According to r²SCAN+SOC, the (111) surface of ceria (CeO2) (Fm-3m) (15.6 Å film) has a calculated minimum vertical band gap of 2.118 eV. As measured, bulk CeO2 (cubic fluorite, Fm-3m) has a smallest direct gap of 3.27 eV (powder, UV-vis absorption).
According to HSEsol, the (100) facet of NaCdPS4 (I-4) (12.8-Å-thick slab) has a calculated minimum vertical band gap of 3.558 eV.